Calculated properties

## trigonal selenium (P3_121)
GGA-PBE results
remark: doubtful: it relaxed to a cell whose proportions differ from the given one's by over 8%
mean electron mass: 0.25 m_e

## monoclinic ordered SnS0.25Se0.75 (Cc)
HSE results
remark: doubtful: the step to a band edge, which was taken from another method's bands, may not hold here
computed band gap: 0.00 eV
measured: SnS0.25Se0.75 (alloy, Pnma): band gap 0.99 eV (77 K)

## hexagonal Au3Ag3In2 (P-6m2)
PBE+D3 results
density of states within about 0.2 eV of the Fermi level: 0.345 states/eV per atom

## hexagonal Th5Sb3 (P6_3/mcm), at 8 GPa
WC results
computed band gap: 0.00 eV

## tetragonal ordered In0.5Al0.5Sb (P-4m2)
revTPSS results
computed band gap: 0.71 eV

## monoclinic ordered NiGe0.125Si0.875 (Pm), +2% biaxial strain in the (100) plane
GGA-PBEsol results
computed band gap: 0.00 eV

## Co2GeSi (P21), +3% biaxial strain in the (001) plane, other dimensions held
PET-OMAD-S+D3(BJ) (machine-learned potential) results
energy relative to the unstrained cell: 28.10 meV/atom
mean in-plane stress, positive in tension: 12.59 GPa

## orthorhombic PbGeO2 (Cmc2_1)
HSE06@PBE results
computed band gap: 2.31 eV